Calculated properties

Formula  Symmetry  System  Theory  Remark  Result  observed
ZrRuSi  P-62m  +3% (11-20) biaxial strain, out-of-plane dimension fixed  AM05  -  calculated bandgap energy 0.0 eV  unstrained ZrRuSi (Fe2P type, P-62m): band gap = 0 eV (a metal, no gap)
wurtzite CdS  P63mc  at 3 GPa  PBEsol  without LO-TO splitting  top zone-centre optical mode 315 cm-1  CdS (F-43m): highest zone-centre phonon = 246 cm⁻¹ (film, 4.1 nm, 100 K, in situ resonant Raman)
InGaBAs3  P3m1  -  r2SCAN+D3(BJ)  -  average DOS within approximately ±0.2 eV of the Fermi level 0.036 states/eV per atom  -
ordered GeSe0.8Te0.2  C2/m  pressure: 1.5 GPa  LDA  -  volume per atom 22 Å^3/atom  -
ordered Al0.75In0.25N  Pm-3m  in the Sc3InN4 lattice  PBEsol  -  average nearest-neighbor distance ⟨dNN⟩ 2.258 Å; ⟨dNN⟩ (Al site, 6-fold coordination) 2.258 Å  -
HfTa3Si3Ge  Pm  -  PBE  -  ⟨dNN⟩ (Ta site, 7-fold coordination) 2.685 Å  -
GaBN2  Pmm2  -  PBE0@PBE  -  calculated minimum direct band gap 4.449 eV  -
SnSi2CO8  C2  -  r2SCAN  doubtful  mh* (harmonic average over directions) 3.377 m₀  -
InSbSe2Te  -  2D sheet  PBEsol  -  formation enthalpy -0.2 eV/atom  -
ordered Ga0.5In0.5As0.5Sb0.5  P3m1  +1.5% equibiaxial strain in (0001)  PET-OMAD-S (machine-learned potential)  -  volume per atom 29 Å^3/atom  -
Nb5Si3  P63/mcm  -  r2SCAN  -  volume per atom 16 Å^3/atom  Nb5Si3 (I4/mcm): volume = 16.03 Å³/atom (diffraction)
γ-triphosphorus pentanitride  -  -2.4% equibiaxial strain in (001)  LDA  -  lowest q = 0 optical phonon frequency ν_opt (minus sign if imaginary) 273.5 cm-1; average high-frequency dielectric constant 5.298; mean long-wavelength refractive index 2.302  -
inverse spinel MgGa2O4  Imma  -  vdW-DF  -  volume per atom 11 Å^3/atom  -
MoSiC2  P3m1  +1.6% biaxial strain in the (0001) plane  PBE  -  volume per atom 12 Å^3/atom  -
BaCuF4  Cmc21  -  PBE+U  -  net spin moment 0.2 μB per atom  -
CsH (cesium hydride)  Pm-3m  -  SevenNet-0 (machine-learned potential)  -  bulk modulus K 21 GPa  bulk modulus = 14.2 GPa (8-coordinate, high-pressure phase)
ordered AlP0.75As0.25  Pm  -  PET-OMat-S (machine-learned potential)  -  volume per atom 22 Å^3/atom  -
Co3Ni3P2As4  Cm  +1.6% equibiaxial strain in (010)  MACE-MPA-0 (machine-learned potential)  -  volume per atom 14 Å^3/atom  -
Ta2O5  Cmmm  +1.5% uniaxial strain along [001]  HSE06@PBE  -  calculated minimum direct band gap 4.368 eV  unstrained Ta2O5 (Amm2): band gap = 4.0 eV (powder, diffuse reflectance)
Co3Pt2Cu3  P4mm  -  PET-OMat-S (machine-learned potential)  -  formation enthalpy -0.1 eV/atom  -
ordered Ge0.9Si0.1  R3m  -1.5% (0001) biaxial strain, out-of-plane dimension fixed  PBEsol  doubtful: the gap is so narrow that the bands may be inverted  effective mass of electrons 0.12 m₀  -
GeSi5C5Sn  P3m1  +2.4% equibiaxial strain in (0001)  rev-vdW-DF2  -  calculated bandgap energy 0.0 eV  -
InBP2  R3m  -  r2SCAN  -  Voigt–Reuss–Hill shear modulus 51.36 GPa; Young's modulus (Voigt–Reuss–Hill average) 129.3 GPa; C11 134.7 GPa; C12 52.86 GPa; C13 49.91 GPa  -
Co7AuIn4  P2/m  -  MACE-MPA-0 (machine-learned potential)  -  Voigt–Reuss–Hill shear modulus 45.92 GPa; Young's modulus (Voigt–Reuss–Hill average) 123.9 GPa; Poisson's ratio (Voigt–Reuss–Hill average) 0.349; longitudinal acoustic velocity (polycrystalline average) 4.403 km/s; polycrystalline shear wave velocity 2.121 km/s; Debye temperature from elastic wave velocities 291.2 K  -